How well do first-principles methods describe C6H9N3S3 (P63/m)?

### Volume
| source | value | notes |
|---|---|---|
| r²SCAN+rVV10 | 10.48 Å³/atom | calculated |
| experiment | 11.34 Å³/atom | 293 K, diffraction |